First-principles data

At the RPBE level, cubic SrTiO3 in Pm-3m (-3% biaxial strain in the (111) plane) shows a mean electron effective mass of 0.55 m_e. When SrTiO3 (Pm-3m) is measured, the electron mass is 1.8 mₑ (roughly, a density-of-states mass, at light doping, below 9 K, from the electronic specific heat, on Nb-doped single crystals).

At the DFT-PBEsol level, BaNCTeCl in P21/m shows a mean electron effective mass of 1.53 m_e.

According to DFT-PBE, rhombohedral ordered KTa<sub>0.5</sub>Nb<sub>0.5</sub>O<sub>3</sub> in R3m (+0.75% biaxial strain parallel to (0001)) has a mean electron effective mass of 0.69 m_e.

At the vdW-DF-cx level, tetragonal lanthanum yttrium aluminum oxide LaYAl<sub>2</sub>O<sub>6</sub> in P4/mmm (sheared by +0.75% between the [110] and [001] axes) shows a mean electron effective mass of 0.50 m_e.

At the PBE+D3(BJ) level, Ga3SeS2 in C2/m (+0.8% biaxial strain in the (010) plane) shows a mean electron effective mass of 0.17 m_e.

According to DFT-PBE, SrSnTi2O6 in P4/mmm (remark: doubtful) has a mean electron effective mass of 0.64 m_e.

At the DFT-PBEsol level, trigonal strontium cadmium fluoride SrCd<sub>2</sub>F<sub>6</sub> in P-3m1 shows a mean electron effective mass of 0.50 m_e.

At the revPBE level, tetragonal potassium gold rhenium oxide KAuRe<sub>2</sub>O<sub>8</sub> in I-4 shows a mean electron effective mass of 0.72 m_e.

At the r²SCAN+D3(BJ) level, LiCuCl2 in R-3m (at 3 GPa) shows a mean electron effective mass of 0.41 m_e.

At the DFT (r2SCAN) level, monoclinic Ge<sub>3</sub>PbS<sub>4</sub> in Pm (at the lattice parameters of PbGe<sub>3</sub>Se<sub>4</sub>) shows a mean electron effective mass of 0.40 m_e.

According to vdW-DF-cx, trigonal Bi<sub>4</sub>GeTe<sub>7</sub> in P-3m1 (+1% biaxial strain parallel to (0001)) has a mean electron effective mass of 0.11 m_e. When Bi4GeTe7 (P-3m1) is measured, the electron mass is 0.27 m_e (conductivity mass, strongly degenerate n-type, reflectivity).

According to GLLB-SC, a 2D sheet of ordered Hf<sub>0.5</sub>Zr<sub>0.5</sub>Se<sub>2</sub> (uniaxial strain of -1.2% in the sheet plane, transverse to the shortest primitive vector) has a mean electron effective mass of 0.32 m_e.

At the DFT (LDA) level, monoclinic ordered Bi<sub>2</sub>S<sub>1.5</sub>Te<sub>1.5</sub> in Cm (+2.4% biaxial strain parallel to (100)) shows a mean electron effective mass of 0.40 m_e.

At the DFT-PBEsol level, GaIn6P7 in R3m (-0.8% biaxial strain in the (0001) plane) shows a mean electron effective mass of 0.06 m_e.

According to DFT-PBE, rhombohedral ordered ScIn<sub>0.5</sub>Ga<sub>0.5</sub>O<sub>3</sub> in R3 (+1.5% biaxial strain parallel to (0001)) has a mean electron effective mass of 0.43 m_e.

At the DFT-PBEsol level, HfSiN2O in Cc shows a mean electron effective mass of 0.57 m_e.

According to GFN1-xTB (tight binding), SnSi7C8 in P3m1 (-1.2% biaxial strain in the (0001) plane) has a mean electron effective mass of 0.78 m_e.

According to PBEsol+D3(BJ), trigonal SrMg<sub>2</sub>Bi<sub>2</sub> intermetallic in P-3m1 has a mean electron effective mass of 0.03 m_e.

At the DFT (r2SCAN) level, orthorhombic ordered Ba<sub>0.5</sub>Sr<sub>0.5</sub>ZrO<sub>3</sub> in Pmm2 (-1.5% biaxial strain parallel to (001)) (remark: doubtful) shows a mean electron effective mass of 0.70 m_e.

According to LAK, a 2D sheet of indium aluminum oxide InAlO<sub>3</sub> has a mean electron effective mass of 0.48 m_e.

According to DFT-PBE, tetragonal ordered CuGa<sub>0.5</sub>Al<sub>0.5</sub>Se<sub>2</sub> in I-4 has a mean electron effective mass of 0.07 m_e.

At the DFT-PBE level, Ga2Al3P3As2 in Imm2 (remark: doubtful) shows a mean electron effective mass of 0.38 m_e.

According to DFT (r2SCAN), orthorhombic AgBF<sub>4</sub> in Cmcm (at the lattice parameters of NaBF<sub>4</sub>) has a mean electron effective mass of 0.61 m_e.

According to DFT-PBEsol, orthorhombic ruthenium arsenide RuAs<sub>2</sub> in Pnnm (at the lattice parameters of RuP<sub>2</sub>) (remark: doubtful: the gap is so narrow that the bands may be inverted) has a mean electron effective mass of 0.64 m_e.